With Boltzmann equation in the hybrid HSE06, we obtain for cubic GaN (temperature: 300, grain: 20) a mean lattice thermal conductivity at 300 K by the Boltzmann equation in HSE06 of 226.45 W/(m K), a lattice thermal conductivity in its worst direction at 300 K by the Boltzmann equation in HSE06 of 226.45 W/(m K), a ratio of the best direction's lattice thermal conductivity to the worst's at 300 K by the Boltzmann equation in HSE06 of 1.00, a mean width of the phonons, as a share of their frequency, at 300 K by the Boltzmann equation in HSE06 of 0.16 %, a share of the lattice thermal conductivity that is tunnelling between modes at 300 K by the Boltzmann equation in HSE06 of 0.59 % and a mean lattice thermal conductivity in HSE06 at 300 K in grains of 20 nm of 22.9 W/(m K). Experimentally, GaN (P63mc) has a thermal conductivity of 2.2 W/(cm K) (n-type).
With Boltzmann equation in the hybrid HSE06, we obtain for LaTaO$_{4}$ (No. 14) (temperature: 300) a mean lattice thermal conductivity at 300 K by the Boltzmann equation in HSE06 of 1.34 W/(m K), a lattice thermal conductivity in its worst direction at 300 K by the Boltzmann equation in HSE06 of 1.16 W/(m K), a ratio of the best direction's lattice thermal conductivity to the worst's at 300 K by the Boltzmann equation in HSE06 of 1.30, a mean width of the phonons, as a share of their frequency, at 300 K by the Boltzmann equation in HSE06 of 4.37 % and a share of the lattice thermal conductivity that is tunnelling between modes at 300 K by the Boltzmann equation in HSE06 of 49.93 %.
With Boltzmann equation in the hybrid HSE06, we obtain for Pd$_{2}$Ga$_{2}$O$_{7}$ (No. 12) (temperature: 300) a mean lattice thermal conductivity at 300 K by the Boltzmann equation in HSE06 of 21.29 W/(m K), a lattice thermal conductivity in HSE06 at 300 K in the worst direction of 4.27 W/(m K), a ratio of the lattice thermal conductivity in HSE06 at 300 K in the best direction to that in the worst of 10.1, a mean width of the phonons, as a share of their frequency, in HSE06 at 300 K of 0.9 % and a share of the lattice thermal conductivity that is tunnelling between modes at 300 K by the Boltzmann equation in HSE06 of 1.54 %.
With Boltzmann equation in the hybrid HSE06, we obtain for W$_{2}$MoO$_{9}$ (No. 3) (temperature: 300) a mean lattice thermal conductivity at 300 K by the Boltzmann equation in HSE06 of 4.93 W/(m K), a lattice thermal conductivity in its worst direction at 300 K by the Boltzmann equation in HSE06 of 3.38 W/(m K), a ratio of the best direction's lattice thermal conductivity to the worst's at 300 K by the Boltzmann equation in HSE06 of 2.35, a mean width of the phonons, as a share of their frequency, at 300 K by the Boltzmann equation in HSE06 of 1.96 % and a share of the lattice thermal conductivity that is tunnelling between modes at 300 K by the Boltzmann equation in HSE06 of 10.08 %.
With Boltzmann equation in the hybrid HSE06, we obtain for CuBe$_{2}$BS$_{4}$ (No. 121) (temperature: 300) a mean lattice thermal conductivity at 300 K by the Boltzmann equation in HSE06 of 21.16 W/(m K), a lattice thermal conductivity in its worst direction at 300 K by the Boltzmann equation in HSE06 of 20.70 W/(m K), a ratio of the best direction's lattice thermal conductivity to the worst's at 300 K by the Boltzmann equation in HSE06 of 1.07, a mean width of the phonons, as a share of their frequency, at 300 K by the Boltzmann equation in HSE06 of 0.81 % and a share of the lattice thermal conductivity that is tunnelling between modes at 300 K by the Boltzmann equation in HSE06 of 0.98 %.
Calculations on zircon-type HfSiO$_{4}$ (temperature: 300) with Boltzmann equation in the hybrid HSE06 yield a mean lattice thermal conductivity at 300 K by the Boltzmann equation in HSE06 of 19.96 W/(m K), a lattice thermal conductivity in HSE06 at 300 K in the worst direction of 18.9 W/(m K), a ratio of the best direction's lattice thermal conductivity to the worst's at 300 K by the Boltzmann equation in HSE06 of 1.17 and a mean width of the phonons, as a share of their frequency, at 300 K by the Boltzmann equation in HSE06 of 1.01 %. In the lab, it shows a thermal conductivity of 13.3 W/(m K) (polycrystal, 97.6% dense, 303 K, laser flash and hot disk).